DFT results

When Pb4ICl7 [Pm] is calculated with PBE+D3(BJ), the volume is 27.1 Å³ per atom.
When Ag (Fm-3m) is measured, the volume is 17.06 Å³/atom (diffraction). When Ag (silver) is calculated with PBE, the volume is 18.0 Å³ per atom.